Computed values

LDA gives SrCaSi [P4_2/mmc] a volume of 31.7 Å³ per atom. Experimentally, SrCaSi (Pnma) has a volume of 30.63 Å³/atom (diffraction). PET-OMAD-S (machine-learned potential) gives AgO [P4_2/mmc] a volume of 14.2 Å³ per atom. Experimentally, AgO (C2/c) has a volume of 13.33 Å³/atom (diffraction). HSE06 predicts that L21 FeCo2Ge (+2.4% [110] uniaxial strain) has a volume of 11.8 Å³ per atom. r2SCAN+D3(BJ)-ATM gives SrCaAuSb [I-4m2] a volume of 28.0 Å³ per atom. PET-OMAD-S (machine-learned potential) predicts that NaMg2InS4 [I-42m] has a volume of 24.4 Å³ per atom. r2SCAN predicts that Mg3AuN [Pm-3m] has a volume of 15.1 Å³ per atom. MS-B86bl predicts that Cu2IrGa [P4/mmm] has a volume of 12.7 Å³ per atom. PET-OMat-S (machine-learned potential) gives MgZnO2 [R3m] (at 6 GPa) a volume of 11.8 Å³ per atom.